According to PBEsol, FeNi (space group #221) has a magnetization M of 1.70 μ_B/atom. Experimentally, Fe0.5Ni0.5 (alloy, Fm-3m) has a saturation moment per atom of 1.65 μB (magnetisation). At the SCAN+rVV10 level, NpSi2 (space group #15) shows a magnetization M of 0.00 μ_B/atom. At the r2SCAN level, cubic SrRuO3 (space group Pm-3m) shows a magnetization M of 0.43 μ_B/atom. In the lab, SrRuO3 (GdFeO3-type orthorhombic perovskite, Pnma) shows a saturation moment per atom of 0.32 μB (approximate). According to r2SCAN, NaCl-type NpN has a magnetization M of 1.81 μ_B/atom. Experiment gives it a saturation moment per atom of 0.7 μB (NaCl type). At the r2SCAN level, ZnCuIrMn (space group #216) (remark: not the ground state) shows a magnetization M of 1.04 μ_B/atom. According to LDA, CdMnSc2C (space group #123) has a magnetization M of 0.00 μ_B/atom. According to HLE17, Sn2VTiS8 (space group #164) (biaxially strained by -1.2% in the (0001) plane) has a magnetization M of 0.08 μ_B/atom. At the PBEsol level, SnNiCo2 (space group #123) shows a magnetization M of 0.53 μ_B/atom. According to r2SCAN, Ni5Lu (space group #191) (+3% strain applied along the [0001] axis) has a magnetization M of 0.31 μ_B/atom. At the PBEsol level, Ce2AsCl2I (space group #99) (+3% strain applied along the [001] axis) shows a magnetization M of 0.30 μ_B/atom. According to r2SCAN, Ag6Co (space group #166) has a magnetization M of 0.29 μ_B/atom. According to PBEsol, NiK4O4 (space group #12) (ferromagnetic order) has a magnetization M of 0.22 μ_B/atom. At the r2SCAN level, Ga5RuU (space group #123) (remark: not the ground state; doubtful: the run may have ended in a false, metastable or unconverged electronic or spin state) shows a magnetization M of 0.31 μ_B/atom. At the r2SCAN level, Fe6PtCo (space group #187) (remark: not the ground state) shows a magnetization M of 2.44 μ_B/atom. At the v2-sregTM level, Ni3Pd2Co2 (space group #12) shows a magnetization M of 0.91 μ_B/atom. According to SCAN+rVV10, V2SSe3 (space group #31) has a magnetization M of 0.36 μ_B/atom.